MnPt2CoB2 [Cm], +2.4% biaxial strain in the (001) plane | SevenNet-l3i5 (machine-learned potential) | energy relative to the unstrained cell 11.98 meV/atom | mean in-plane stress, positive in tension 6.846 GPa
molybdenum monocarbide (MoC) [P6_3/mmc] | GGA-PBEsol | density 8.727 g/cm³ | mean distance to the nearest neighbour 2.191 Å | lattice constant a 2.889 Å | lattice constant c 5.683 Å | mean distance from the C site to its 6 nearest neighbours 2.191 Å; vs lab value: MoC (hexagonal): density = 9.06 g/cm³
TaNb4CrN6 [P3m1] | PET-MAD-S 1.6 (machine-learned potential) | volume 10 Å³ per atom
CsCl-type YZn | optB86b-vdW | volume 22 Å³ per atom; vs lab value: volume = 22.90 Å³/atom (diffraction)
HfPtS4 [P2/m] | PBE+D3(BJ) | hole mass (harmonic mean over directions) 0.573 m_e
ZrWN2 [R-3m] | GGA-PBE | volume 11 Å³ per atom
Sc2BiFeO6 [R3] | PET-OMat-S (machine-learned potential) | volume 13 Å³ per atom
Pd8SiGe3 [P-6m2], on the lattice of Ni8SiGe3 | GGA-PBE | mean distance to the nearest neighbour 2.381 Å | mean distance from the Pd site to its first shell of neighbours 2.581 Å
Ba2ZnBi2 [Ibam], +3% biaxial strain in the (010) plane | GGA-PBE | longest distance from Zn to its first shell of neighbours 2.924 Å | strain normal to the (010) plane -1.180 %
Sr3ZrSn2O9 [Pmm2] | r²SCAN (remark: doubtful) | electron effective mass 0.30 electron masses
inverse spinel MgGa2O4 [Imma], -1.6% uniaxial strain along [010] | r²SCAN | electron effective mass 0.28 electron masses
orthorhombic ytterbium(II) hydride, -2% uniaxial strain along [100] | GGA-PBEsol | volume 11 Å³ per atom; vs lab value: unstrained YbH2 (Pnma): volume = 11.78 Å³/atom (diffraction)